First-principles data

* β-strontium disilicide (I4₁/amd): DFT (r2SCAN) ρ0 × λ (∥ c) 38.24 10⁻¹⁶ Ω m²
* cubic AuAgLi₂ (Fm-3m), cell parameters taken from AuAgZn₂: PET-OMAD-S (machine-learned potential) bulk modulus K 49 GPa
* delafossite copper gallium oxide: MS2 theoretical minimum direct band gap 2.060 eV; vs measured: CuGaO2 (Pna21): band gap = 1.47 eV (powder, diffuse reflectance absorption edge)
* trigonal ScGaN₂ (P3m1): PET-OMat-S (machine-learned potential) cell volume per atom 13 Å^3/atom
* B2 RhAl (Pm-3m), at 4.5 GPa: DFT (PBEsol) electrical resistivity at 300 K 4 μΩ cm
* orthorhombic SnSiO₄ (Cmmm): DFT (PBEsol) mh* (harmonic average over directions) 1.376 m0, shear modulus (VRH average) 129.1 GPa, Young's modulus (Voigt–Reuss–Hill average) 328.5 GPa, ν (Hill average) 0.273, vL (polycrystal) 8.383 km s⁻¹
* cubic LiPt₇ (Fm-3m): DFT (PBEsol) density of electronic states g(E) within roughly 0.2 eV on either side of the Fermi level 1.061 states/eV per atom
* rock-salt strontium oxide (Fm-3m), (111) in-plane biaxial strain of -0.5%: rigid-ion Morse (force field) strain energy per atom 0.306 meV per atom, ⟨σ∥⟩ (tension positive) -0.579 GPa
* B4AsN3 (P-43m): PET-OMAD-S (machine-learned potential) shear modulus (VRH average) 206.2 GPa, Young's modulus (Voigt–Reuss–Hill average) 490.9 GPa, highest zone-center phonon frequency of the computed cell 1126 cm⁻¹, ΔE_mix vs. F-43m BN and F-43m BAs 669.5 meV per atom, ν (Hill average) 0.190, Vickers hardness (empirical model) 31.14 GPa
* rhombohedral magnesium cyanamide (MgCN₂) (R-3m): HSE06@PBE theoretical band gap 5.1 eV
* L21 YPd₂In: DFT (r2SCAN) (remark: doubtful: it includes the strain energy of another functional's geometry) E_form -0.9 eV per atom
* cooperite (platinum(II) sulfide), pressure: 8 GPa: PW91 cell volume per atom 18 Å^3/atom; vs measured: PtS (P42/mmc) at ambient pressure: volume = 18.36 Å³/atom (diffraction)